Computed values

r2SCAN+D3(BJ) run on WTa2S5Se (Cm, #8) finished: volume = 19.3 Å³ per atom
MACE-MPA-0 (machine-learned potential) run on Ga5Co4Mn (P4/mmm, #123) finished: volume = 12.3 Å³ per atom
MACE-MPA-0 (machine-learned potential) run on thortveitite-type indium disilicate finished: volume = 12.4 Å³ per atom [observed: volume 11.89 Å³/atom (300 K, diffraction)]
r2SCAN run on TiRb2Sb2 (Ibam, #72) finished: volume = 41.1 Å³ per atom
PBEsol run on In2AlPSb2 (I-4m2) finished: volume = 29.5 Å³ per atom
r2SCAN run on GaNiPt (P-1, #2) finished: volume = 13.3 Å³ per atom
HSE06 run on barium orthosilicate (Ba2SiO4) (P21/m, #11) finished: volume = 18.1 Å³ per atom [observed: Ba2SiO4 (Pnma): volume 15.84 Å³/atom (diffraction)]
PET-OMAD-S+D3(BJ) (machine-learned potential) run on CdRbKCl2Br2 (Cmcm, #63) finished: volume = 30.3 Å³ per atom
LDA+U run on titanium orthosilicate (TiSiO4) (I41md, #109) finished: volume = 9.0 Å³ per atom
r2SCAN run on MoScB2 (Amm2, #38) finished: volume = 11.4 Å³ per atom
PBEsol run on YMoN3 (Ama2) finished: volume = 14.3 Å³ per atom
PET-OMAD-S (machine-learned potential) run on In2Pt3PdCa4 (P1, #1) finished: volume = 22.1 Å³ per atom
r2SCAN+rVV10 run on GaCuNiLa (R3m, #160) finished: volume = 18.7 Å³ per atom
PBEsol run on BiSnCsI6 (P-31c, #163) finished: volume = 51.4 Å³ per atom
r2SCAN+rVV10 run on AlInTe3 (P21/c, #14) finished: volume = 33.9 Å³ per atom
r2SCAN run on ordered Hf0.25Zr0.5Ti0.25SO (C2, #5) finished: volume = 18.2 Å³ per atom
r2SCAN+rVV10 run on SrTe3 (P-421m, #113) finished: volume = 32.9 Å³ per atom
HSE06 run on HgTl2Br4 (C2/m, #12) finished: volume = 37.4 Å³ per atom
SCAN+rVV10 run on Cd2ZnPbSSe3 (Pm, #6) finished: volume = 27.1 Å³ per atom
PET-OMAD-S (machine-learned potential) run on Ag2Pt3Ti (P2/m, #10) finished: volume = 15.4 Å³ per atom
MACE-MPA-0 (machine-learned potential) run on CuGdO3 (Pnma, #62) finished: volume = 12.2 Å³ per atom
r2SCAN run on Bi3Ag4Li2Rb6Sb (Cm, #8) finished: volume = 36.2 Å³ per atom
PBEsol run on VTaO5 (P4/n, #85) finished: volume = 13.2 Å³ per atom [observed: VTaO5 (Pnma): volume 16.19 Å³/atom (diffraction)]
r2SCAN run on Al3Zr2 (Fdd2, #43) finished: volume = 18.6 Å³ per atom
HSE06 run on MgP2 (Pna21, #33) finished: volume = 23.0 Å³ per atom
r2SCAN+rVV10 run on 2H-tungsten ditelluride finished: volume = 25.8 Å³ per atom
r2SCAN run on ordered TiTa0.5Nb1.5Mo5 (Pmmm, #47) finished: volume = 16.2 Å³ per atom
r2SCAN run on Co3Nb4 (P6/mmm, #191) finished: volume = 14.4 Å³ per atom
r2SCAN0 run on ordered RbKZnSi0.5Ge0.5 (Amm2, #38) finished: volume = 32.8 Å³ per atom
r2SCAN run on CoPdNi (C2/m) finished: volume = 12.2 Å³ per atom
PBEsol run on YbNi2P2 (Fmmm) (remark: doubtful: it relaxed to a cell whose proportions differ from the given one's by over 8%) finished: volume = 13.4 Å³ per atom
PBEsol run on Sb4O7 (P-1, #2) finished: volume = 14.4 Å³ per atom